ZrGeC2 (P3m1) by PET-OMAD-S (machine-learned potential) => V/N 14.1 A^3/atom
SrZn₂As₂ (P3̄m1, #164) by vdW-DF-C09 => computed lowest direct bandgap 0.428 eV
NaNCO (R3m, #160), ε_biax = +2% in the (112̄0) plane by AM05 => V/N 15.2 A^3/atom; vs expt.: unstrained NaNCO (R3m): volume 13.93 Å³/atom (diffraction)
NbSiC₂ (P4̄m2, #115) by DFT-PBEsol => V/N 12.2 A^3/atom
Ru₂RhPt (P4mm, #99) by DFT-PBEsol => V/N 13.8 A^3/atom
Cd₃ZnS₄ (P4̄m2, #115) by DFT-PBEsol => V/N 23.3 A^3/atom
Hf₂TaC₃ (P3̄m1, #164) by DFT-PBEsol => ΔE_f -0.93 eV/atom
Ti2RuCu (P4/mmm) by DFT-PBEsol => lattice parameter a 3.054 Å, c lattice constant 6.021 Å, ρ 7.699 g/cm³, mean NN distance 2.630 Å
B₂AlP₂As (P3m1, #156) by DFT-PBEsol => average DOS within approximately ±0.2 eV of the Fermi level 0.229 states/eV per atom, Hill-averaged shear modulus G_H 49.75 GPa, Young's modulus (Voigt–Reuss–Hill average) 129.3 GPa, stiffness matrix element C11 175.0 GPa, stiffness matrix element C12 20.41 GPa, stiffness matrix element C13 98.50 GPa
Ga₃Pt (Pm3̄n, #223) by DFT (LDA) => average DOS within approximately ±0.2 eV of the Fermi level 0.380 states/eV per atom
LiPt (P6̄m2, #187) by DFT-PBEsol => V/N 13.5 A^3/atom; vs expt.: volume 13.62 Å³/atom (diffraction)
TiAlN (I-4m2) by r²SCAN+SOC => average DOS within approximately ±0.2 eV of the Fermi level 0.599 states/eV per atom
KCaF3 (Pm-3m) by DFT-PBEsol (remark: doubtful) => reciprocal of the direction-averaged inverse hole effective mass 3.597 mₑ
BN (F-43m), -0.5% biaxial strain in the (111) plane by SevenNet-0 (machine-learned potential) => E_strain 0.824 meV per atom, average in-plane stress (σ_xx + σ_yy)/2 (tensile > 0) -4.494 GPa
FeSi-type ruthenium monosilicide by PET-MAD-S 1.6 (machine-learned potential) => Tr(κ_L)/3 at room temperature 8.723 W/m·K, average lattice thermal conductivity of the isotopically pure crystal at room temperature 8.915 W/m·K
lithium cyanamide (I4/mmm, #139), ε_biax = -3% in the (001) plane by DFT (r2SCAN) => electron effective mass m* 0.68 mₑ
TaW₂ (I4/mmm, #139) by DFT (LDA) (remark: doubtful: it includes the strain energy of another functional's geometry) => ΔE_f -0.12 eV/atom
BaPb₂P₂ (P3̄m1, #164) by DFT-PBEsol => lowest optical phonon frequency at Γ (imaginary shown as negative) 56.70 cm^-1
cristobalite-type boron phosphate by optB86b-vdW => electron effective mass m* 0.58 mₑ
antifluorite Li2Se (Fm-3m), at 8 GPa by DFT-PBEsol => V/N 15.1 A^3/atom; vs expt.: Li2Se (Fm-3m) at ambient pressure: volume 18.05 Å³/atom (diffraction)
Cd₂STe (P4̄m2, #115), ε_biax = -0.75% in the (001) plane by Stillinger-Weber (force field) => V/N 28.9 A^3/atom
ScAlN₂ (P4̄m2, #115) by HSEsol => computed band gap 3.32 eV
BaAlGeH (P3m1, #156), ε_biax = -2% in the (0001) plane by DFT-PBEsol => K_0 58 GPa
MgAgSb (F-43m) by DFT-PBEsol => lattice parameter a 6.470 Å, ρ 6.228 g/cm³, mean NN distance 2.801 Å, average distance from Ag to its 8 nearest neighbors 2.801 Å